formula & symmetry & case & functional & remark & result & measured \\
\hline
HfZr3Ir4Sb4 & P-42m & - & r2SCAN & - & average volume per atom 21.6 A^3/atom & - \\
NbWMoSe$_{6}$ & Cm, #8 & selenium-site bismuth (site 3 of 6), 1 in every 18 substituted & r2SCAN+SOC & - & N(E) within ~0.4 eV of E$_{F}$ 0.331 states/eV per atom & - \\
Ba$_{3}$NbFe$_{2}$O$_{9}$ & P$\bar{3}$m1, #164 & iron-site rhodium, 1 in every 4 substituted & WC & - & N(E) within ~0.4 eV of E$_{F}$ 0.244 states/eV per atom; spin polarization near the Fermi level -32.61 %; net spin magnetisation per cell 13.57 μB; maximum local spin moment 3.772 μB & - \\
Ge$_{7}$Si$_{3}$C$_{4}$ & Cm, #8 & neutral vacant germanium site (site 3 of 7), 42-atom supercell, referenced to the pure elements & MS-PBEl & doubtful: it includes the strain energy of another functional's geometry & formation enthalpy 2.22 eV & - \\
CeRu2Ge2 & I4/mmm & - & PBEsol+SOC & - & N(E) within ~0.4 eV of E$_{F}$ 1.532 states/eV per atom; maximum local spin moment 0.464 μB; magnitude of the largest atomic orbital magnetic moment 0.445 μB & ordered moment = 1.96 μB (for Ce) \\
Hg$_{2}$Zn$_{3}$Se$_{5}$ (100) surface & Imm2, #44 & 4.1 Å thin film & HSE06 & - & CBM depth below vacuum 3.53 eV & - \\
Sr$_{2}$Ni$_{3}$ & - & (100) surface slab, thickness ~8 Å, Eu replacing the outermost Sr atoms & HSE06 & doubtful: the cells may be in different spin or electronic states, so their differences needn't come from the stated change & workfunction 2.66 eV & - \\
Mn$_{2}$Co$_{3}$PtNi$_{2}$ & Cmmm, #65 & - & AM05+SOC & - & magnetic moment per atom 1.52 μB/atom & - \\
Ag$_{8}$Ga & I4/mmm, #139 & - & r2SCAN+SOC & - & calculated electronic band gap 0.00 eV & - \\
La$_{2}$Co$_{3}$PtAs$_{4}$ & P$\bar{4}$m2, #115 & neutral cobalt-on-lanthanum antisite, 30-atom supercell, referenced to the pure elements & SOGGA & doubtful: it includes the strain energy of another functional's geometry & formation enthalpy 5.86 eV & - \\
BaZnOS (100) surface & Pca2$_{1}$, #29 & 12.5 Å thin film & r2SCAN & - & ionisation energy 4.39 eV & - \\
Ru3CuAl2 & P-3m1 & (10-10) surface, 3.6 Å film & BEEF-vdW & - & workfunction 4.66 eV & - \\
TaNb$_{11}$ & Immm, #71 & - & PBEsol & without LO-TO splitting & ω$_{max}$(Γ) 202 cm⁻¹ & - \\
In$_{8}$Al (100) surface & I4/mmm, #139 & 15.2 Å thin film & HSE06 & doubtful: it includes the strain energy of another functional's geometry & surface energy 0.42 J m-2 & - \\
AuAl (110) surface & P4/nmm, #129 & 10.0 Å thin film & PBEsol & - & workfunction 4.58 eV & - \\
Cs$_{4}$RuO$_{4}$ (001) surface & I4/m, #87 & 11.8 Å thin film & PBEsol & not the ground state & CBM depth below vacuum 1.58 eV & - \\
MoSi2-type Au$_{2}$Al & I4/mmm, #139 & - & r2SCAN+SOC & - & formation enthalpy -0.33 eV/atom & Au2Al (γ): formation enthalpy = -104.7 kJ/mol \\
Cu$_{2}$GeO$_{3}$ & Cc, #9 & - & PBEsol & - & lowest zone-center optical phonon frequency (negative if imaginary) 61.34 cm⁻¹ & - \\
V$_{2}$MoPd (110) surface & P4/mmm, #123 & 4.3 Å thin film & HSE06 & doubtful: it includes the strain energy of another functional's geometry & surface energy 2.09 J m-2 & - \\
RuPt & P$\bar{6}$m2, #187 & neutral ruthenium-on-platinum antisite, cell size N$_{atoms}$ = 36 & PBEsol & - & N(E) within ~0.4 eV of E$_{F}$ 1.327 states/eV per atom & - \\
Cu$_{3}$NbS$_{3}$Se & R3m, #160 & neutral vacant niobium site, 32-atom supercell, referenced to the pure elements & PBEsol & - & formation enthalpy 5.66 eV & - \\
SnGe$_{5}$ & P6$_{3}$mc, #186 & neutral vacant germanium site (site 4 of 5), cell size N$_{atoms}$ = 48 & HISS & doubtful: the moment doesn't fit the electron count, so bands are partly filled on this k-mesh & calculated energy gap between occupied and unoccupied states 0.000 eV; net spin magnetisation per cell 1.5 μB; maximum local spin moment 0.249 μB & - \\
Pb$_{5}$S$_{3}$Se$_{2}$ & I4/mmm, #139 & - & r2SCAN & - & electron band mass 0.17 mₑ & - \\
W2ReS6 & Cm, No. 8 & isolated sheet, 1 layer & r2SCAN+D3(BJ) & - & workfunction 3.96 eV & - \\